Calculated properties

Nb4C2N (space group P2/c) by DFT-r2SCAN => volume 12.4 Å³/atom
SiPN<sub>3</sub> (space group C2/c) by DFT-r2SCAN => volume 8.4 Å³/atom
KGdS<sub>2</sub> (space group R-3m) by DFT-PBE => volume 26.8 Å³/atom; vs observed: volume = 26.29 Å³/atom (293 K, diffraction)
Si<sub>2</sub>BON<sub>3</sub> (space group Pmn2<sub>1</sub>) by DFT-r2SCAN => volume 12.5 Å³/atom
Nb<sub>5</sub>Rh<sub>2</sub>Pt (space group Pmm2) by DFT-PBE => volume 16.8 Å³/atom
MgSiO3 (space group I41/a) by DFT-r2SCAN => volume 9.5 Å³/atom; vs observed: MgSiO3 (Pbca): volume = 10.41 Å³/atom (diffraction)
K<sub>3</sub>TlAc<sub>4</sub>Se<sub>8</sub> (space group C2/m) by r2SCAN+rVV10 => volume 33.9 Å³/atom
YAuAl (space group Pnma) by DFT-r2SCAN => volume 20.7 Å³/atom
LaPtAg (space group Pnma) by DFT-r2SCAN => volume 22.7 Å³/atom
Sc<sub>2</sub>V<sub>2</sub>O<sub>7</sub> (space group C2/m) by r2SCAN+U => volume 12.7 Å³/atom
KFeCl<sub>4</sub> (space group P1) by r2SCAN+U+rVV10 => volume 28.1 Å³/atom; vs observed: KFeCl4 (P21): volume = 29.37 Å³/atom (293 K, diffraction)
Ho<sub>3</sub>Pd<sub>4</sub>Ge<sub>4</sub> (space group Immm) by DFT-r2SCAN => volume 18.4 Å³/atom; vs observed: volume = 17.97 Å³/atom (diffraction)
CsHf<sub>3</sub>TlBi<sub>4</sub> (space group P6/mmm), treated as non-magnetic by DFT-r2SCAN => volume 34.5 Å³/atom
KIF<sub>3</sub> (space group P4<sub>2</sub>/mmc) by DFT-PBE => volume 32.0 Å³/atom
Cs<sub>2</sub>Li<sub>3</sub>GaO<sub>4</sub> (space group Ibam) by DFT-HSE06 => volume 14.9 Å³/atom
Cs<sub>5</sub>MnO<sub>4</sub> (space group P-1) by DFT-r2SCAN => volume 26.3 Å³/atom